First-principles data

SbBiTeSe$_2$ [Cm, monoclinic] by rVV10 -> formation energy from the elements -0.2 eV/atom
LiO [C2/m, monoclinic] by GAM -> calculated VBM–CBM gap 2.8 eV; vs observed: LiO (P63/mmc): optical gap = 3.0 eV (powder, 295 K, UV/Vis diffuse reflectance)
RbNaMg$_2$As$_2$ [P4mm, tetragonal] by r²SCAN+D4 -> electron effective mass 0.17 m0
Y$_2$GaTe [R$\bar{3}$m, rhombohedral] by PBEsol -> bulk resistivity at room temperature 38 μΩ-cm